Within r2SCAN meta-GGA, monoclinic MnBO3 (C2/c) is found to have a maximum magnetic moment on an individual atom of 3.27 μ_B, a Js of 0.00 T and an E(lowest non-FM order) − E(FM) of -2 meV per magnetic atom.
HfVF8 (C2/c) was studied in r2SCAN+rVV10 (remark: the magnetic order is undecided), where its maximum magnetic moment on an individual atom equals 0.75 μ_B, its Js equals 0.09 T and its E(lowest non-FM order) − E(FM) equals 0.0 meV per magnetic atom.
Within r2SCAN+U, triclinic BaThTi2O6 (P-1) is found to have a maximum magnetic moment on an individual atom of 0.67 μ_B, a Js of 0.00 T and an E(lowest non-FM order) − E(FM) of -1.5 meV per magnetic atom.
Within r2SCAN+U, rhombohedral LaNiO3 is found to have a maximum magnetic moment on an individual atom of 1.24 μ_B, a Js of 0.20 T and an abs(P(EF)) of 100 %.
orthorhombic UFeSi (Pnma) was studied in r2SCAN meta-GGA, where its maximum magnetic moment on an individual atom equals 1.52 μ_B, its Js equals 0.00 T, its abs(P(EF)) equals 0.0 % and its E(lowest non-FM order) − E(FM) equals -19 meV per magnetic atom.
tetragonal BaSmCuFeO5 (P4mm) was studied in r2SCAN+U (remark: 4f moments left out), where its maximum magnetic moment on an individual atom equals 3.70 μ_B, its Js equals 0.00 T and its E(lowest non-FM order) − E(FM) equals -120 meV per magnetic atom.
Within HSE06 hybrid DFT, orthorhombic Sr2Mn2BiAs3 (Imm2) is found to have a maximum magnetic moment on an individual atom of 4.25 μ_B, a Js of 0.00 T and an E(lowest non-FM order) − E(FM) of -328 meV per magnetic atom.
monoclinic K2BaFeS4 (C2) was studied in r2SCAN meta-GGA, where its maximum magnetic moment on an individual atom equals 3.10 μ_B, its Js equals 0.00 T and its E(lowest non-FM order) − E(FM) equals -2 meV per magnetic atom.
cubic Ti6AlSnH2 (Fm-3m) was studied in r2SCAN meta-GGA (remark: the magnetic order is undecided), where its maximum magnetic moment on an individual atom equals 0.08 μ_B, its Js equals 0.08 T, its abs(P(EF)) equals 10 % and its E(lowest non-FM order) − E(FM) equals 0.8 meV per magnetic atom.
Within GGA-PBE, tetragonal PdIrF8 (P4212) is found to have a maximum magnetic moment on an individual atom of 1.14 μ_B, a Js of 0.01 T, an abs(P(EF)) of 17 % and an E(lowest non-FM order) − E(FM) of -4 meV per magnetic atom.
triclinic Cu3(PO4)2 (P-1) was studied in r2SCAN meta-GGA, where its maximum magnetic moment on an individual atom equals 0.70 μ_B, its Js equals 0.00 T and its E(lowest non-FM order) − E(FM) equals -16 meV per magnetic atom. As measured, Cu3(PO4)2 (P-1) has an ordered moment of 0.68 μB (for Cu).
Within r2SCAN meta-GGA, monoclinic Ca2MnOsO6 (P21/c) is found to have a maximum magnetic moment on an individual atom of 3.07 μ_B, a Js of 0.10 T and an abs(P(EF)) of 100 %.
Cr3Si11O16Se9 (R-3m) was studied in r2SCAN+rVV10, where its maximum magnetic moment on an individual atom equals 2.89 μ_B, its Js equals 0.00 T and its E(lowest non-FM order) − E(FM) equals -27 meV per magnetic atom.
Within r2SCAN meta-GGA, tetragonal Li2CoMnS4 (I-4) is found to have a maximum magnetic moment on an individual atom of 3.33 μ_B, a Js of 0.00 T, an abs(P(EF)) of 100 % and an E(lowest non-FM order) − E(FM) of -227 meV per magnetic atom.
monoclinic CuFeCl6 (P2/c) was studied in r2SCAN+rVV10, where its maximum magnetic moment on an individual atom equals 3.94 μ_B and its Js equals 0.32 T.
Within HSE06 hybrid DFT, Ba2ReTcO6 (Fm-3m) is found to have a maximum magnetic moment on an individual atom of 1.57 μ_B and a Js of 0.00 T.
Within r2SCAN+rVV10, RbFeZnAs2 (P42/mmc) is found to have a maximum magnetic moment on an individual atom of 3.25 μ_B, a Js of 0.00 T and an E(lowest non-FM order) − E(FM) of -397 meV per magnetic atom.
monoclinic MnSO4·H2O (C2/c) was studied in r2SCAN+U+rVV10, where its maximum magnetic moment on an individual atom equals 4.25 μ_B, its Js equals 0.00 T and its E(lowest non-FM order) − E(FM) equals -7 meV per magnetic atom.
Within r2SCAN+D4, trigonal Nb2B3Br15 (P3) (remark: the magnetic order is undecided) is found to have a maximum magnetic moment on an individual atom of 0.61 μ_B, a Js of 0.03 T and an E(lowest non-FM order) − E(FM) of 0.0 meV per magnetic atom.
Within r2SCAN meta-GGA, monoclinic V2P2O7 (C2/m) is found to have a maximum magnetic moment on an individual atom of 2.24 μ_B, a Js of 0.00 T and an E(lowest non-FM order) − E(FM) of -36 meV per magnetic atom.
Within r2SCAN meta-GGA, cubic BaSrCuNbO6 (F-43m) is found to have a maximum magnetic moment on an individual atom of 1.00 μ_B, a Js of 0.00 T and an E(lowest non-FM order) − E(FM) of -111.6 meV per magnetic atom.
orthorhombic Ti3NiAl5 (Imma) was studied in r2SCAN meta-GGA, where its maximum magnetic moment on an individual atom equals 0.56 μ_B, its Js equals 0.19 T, its abs(P(EF)) equals 32 % and its E(lowest non-FM order) − E(FM) equals 6 meV per magnetic atom.
Within r2SCAN+U+rVV10, orthorhombic K2MnVCl6 (Pmc21) is found to have a maximum magnetic moment on an individual atom of 4.45 μ_B, a Js of 0.00 T and an E(lowest non-FM order) − E(FM) of -59 meV per magnetic atom.
orthorhombic Sr2CrF6 (Immm) was studied in r2SCAN+U, where its maximum magnetic moment on an individual atom equals 3.32 μ_B, its Js equals 0.00 T and its E(lowest non-FM order) − E(FM) equals -2 meV per magnetic atom.